Simulation summary

Within B3LYP, marcasite-type ruthenium diantimonide (r2SCAN-optimized structure) is found to have a calculated lowest direct bandgap of 1.30 eV. In the lab, it shows a smallest direct gap of 0.79 eV (orthorhombic marcasite-type, single crystal, along c, infrared reflectivity).
tetragonal calcium tungstate (r2SCAN-optimized structure) was studied in r2SCAN with spin-orbit coupling, by independent particles and with the shift to HSE06's gap, where its ε<sub>∞</sub> equals 3.90. Experiment gives CaWO4 (I41/a) an electronic permittivity of 3.75 (scheelite, along c).